Calculations on tetragonal NaYPb2O6 (sodium yttrium lead oxide) (P4/mmm, No. 123) with SevenNet-l3i5 (machine-learned potential) (remark: without LO-TO splitting) yield an ω_max(Γ) of 598 1/cm.
Calculations on rhombohedral TaNbMo3Mn intermetallic (R3m, No. 160) with MACE-MPA-0 (machine-learned potential) (remark: without LO-TO splitting) yield an ω_max(Γ) of 226 1/cm.
With SevenNet-l3i5 (machine-learned potential), we obtain for hexagonal In2GaAlO6 (indium gallium aluminum oxide) (P-6m2, No. 187) (remark: without LO-TO splitting) an ω_max(Γ) of 678 1/cm.
Calculations on NbTa2 (P-3m1) with revPBE (remark: without LO-TO splitting) yield an ω_max(Γ) of 194 1/cm.
Calculations on orthorhombic CoPd2Si6 (cobalt palladium silicide) (Immm, No. 71) with GGA-PBE (remark: without LO-TO splitting) yield an ω_max(Γ) of 355 1/cm.
With PET-OMat-S (machine-learned potential), we obtain for TaNiGeSi (Pmn21) (remark: without LO-TO splitting) an ω_max(Γ) of 338 1/cm.
Calculations on zincblende cadmium telluride (F-43m, No. 216) ([110], [001] shear strain component = +4.5%) with GGA-PBEsol (remark: without LO-TO splitting) yield an ω_max(Γ) of 143 1/cm. As measured, unstrained CdTe (F-43m) has a highest zone-centre phonon of 141 cm⁻¹ (Raman scattering).
With GGA-PBE, we obtain for rutile germania (under biaxial strain of +1.5% in the (110) plane) (remark: without LO-TO splitting) an ω_max(Γ) of 762 1/cm. Measurements on unstrained GeO2 (rutile, P42/mnm) find a highest zone-centre phonon of 870 cm⁻¹ (single crystal, nonpolarized backscattering Raman).
With GGA-PBE, we obtain for tetragonal Al3As2Sb (I-4m2, No. 119) (remark: without LO-TO splitting) an ω_max(Γ) of 359 1/cm.
With revTPSS, we obtain for rocksalt lead(II) telluride (uniaxial strain ∥ [001]: +1.5%) (remark: without LO-TO splitting) an ω_max(Γ) of 48 1/cm. In experiments on unstrained PbTe (rocksalt, Fm-3m), the highest zone-centre phonon is 31.46 cm⁻¹ (296 K, inelastic neutron scattering).
With SevenNet-0 (machine-learned potential), we obtain for orthorhombic Nb3CoPd2Ge3 (niobium cobalt palladium germanide) (Amm2, No. 38) (remark: without LO-TO splitting) an ω_max(Γ) of 240 1/cm.
Calculations on cubic Mo6AlGe (molybdenum aluminum germanide) (Pm-3, No. 200) with PET-MAD-S 1.6 (machine-learned potential) (remark: without LO-TO splitting) yield an ω_max(Γ) of 337 1/cm.
Calculations on CaF2-type cobalt disilicide with PET-OMat-S (machine-learned potential) (remark: without LO-TO splitting) yield an ω_max(Γ) of 342 1/cm.
With GGA-PBE, we obtain for Sr2H3I (P-3m1) (-1% uniaxial strain along [1-100]) (remark: without LO-TO splitting) an ω_max(Γ) of 936 1/cm.
With Stillinger-Weber (force field), we obtain for rhombohedral CdHgSeTe (R3m, No. 160) (under biaxial strain of +3% in the (0001) plane) (remark: without LO-TO splitting) an ω_max(Γ) of 231 1/cm.
Calculations on rhombohedral CsICl2 (caesium dichloroiodide) (R-3m, No. 166) with GGA-PBEsol (remark: without LO-TO splitting) yield an ω_max(Γ) of 264 1/cm.
Calculations on TiAl (P-6m2) (at 4 GPa) with SevenNet-0 (machine-learned potential) (remark: without LO-TO splitting) yield an ω_max(Γ) of 248 1/cm.
With MACE-MPA-0 (machine-learned potential), we obtain for CoCu5 (P-3m1) (remark: without LO-TO splitting) an ω_max(Γ) of 237 1/cm.
With Stillinger-Weber (force field), we obtain for trigonal ordered Hg0.5Zn0.5S (P3m1, No. 156) (at a pressure of 3 GPa) (remark: without LO-TO splitting) an ω_max(Γ) of 467 1/cm.
With DFT-LDA, we obtain for InGaPSb (P3m1) (+1.2% biaxial strain in the (0001) plane) (remark: without LO-TO splitting) an ω_max(Γ) of 333 1/cm.
With MACE-MPA-0 (machine-learned potential), we obtain for trigonal HgZnOSe (P3m1, No. 156) (remark: without LO-TO splitting) an ω_max(Γ) of 338 1/cm.
With PET-OMAD-S (machine-learned potential), we obtain for rhombohedral ScInO3 (scandium indium oxide) (R3c, No. 161) (remark: without LO-TO splitting) an ω_max(Γ) of 615 1/cm.
With GGA-PBEsol, we obtain for rhombohedral Ba2PCl (R-3m, No. 166) (under biaxial strain of +1.5% in the (10-10) plane) (remark: without LO-TO splitting) an ω_max(Γ) of 222 1/cm.
With GGA-PBEsol, we obtain for trigonal ScGa3Al2P6 (scandium gallium aluminum phosphide) (P3m1, No. 156) (remark: without LO-TO splitting) an ω_max(Γ) of 450 1/cm.
With GGA-PBEsol, we obtain for tetragonal ordered Hf0.5Ti0.5O2 (I4_1/amd, No. 141) (in the unit cell of HfSiO4) (remark: without LO-TO splitting) an ω_max(Γ) of 1059 1/cm.
With PET-OMAD-S (machine-learned potential), we obtain for rhombohedral W2CAl (R-3m, No. 166) (remark: without LO-TO splitting) an ω_max(Γ) of 733 1/cm.
Calculations on B11 TiAg (uniaxial strain ∥ [100]: -1.5%) with GGA-PBEsol (remark: without LO-TO splitting) yield an ω_max(Γ) of 300 1/cm.
Calculations on CsCl-type rubidium iodide (Pm-3m, No. 221) (under biaxial strain of -1% in the (001) plane) with r2SCAN meta-GGA (remark: without LO-TO splitting) yield an ω_max(Γ) of 67 1/cm. In the lab, RbI (Fm-3m) shows a highest zone-centre phonon of 76 cm⁻¹ (film, far-infrared transmission).
With Tersoff (force field), we obtain for monoclinic ordered Ge0.25Si0.75 (P2/m, No. 10) (under biaxial strain of +2.4% in the (001) plane) (remark: without LO-TO splitting) an ω_max(Γ) of 510 1/cm. In the lab, Ge0.25Si0.75 (diamond-type random alloy, Fd-3m) shows a highest zone-centre phonon of 502 cm⁻¹ (film, 300 K, Raman scattering).
With GGA-PBEsol, we obtain for orthorhombic PbTiO3 (PTO) (Amm2, No. 38) (remark: without LO-TO splitting) an ω_max(Γ) of 577 1/cm. Experiment gives PbTiO3 (tetragonal perovskite, P4mm) a highest zone-centre phonon of 626.8 cm⁻¹ (ceramic, 300 K, unpolarised Raman).
Calculations on hexagonal Ti4AlGeC2 (P-6m2, No. 187) with PET-OMat-S (machine-learned potential) (remark: without LO-TO splitting) yield an ω_max(Γ) of 639 1/cm.
Calculations on hexagonal close-packed titanium (under biaxial strain of +0.5% in the (0001) plane) with MACE-MPA-0 (machine-learned potential) (remark: without LO-TO splitting) yield an ω_max(Γ) of 113 1/cm.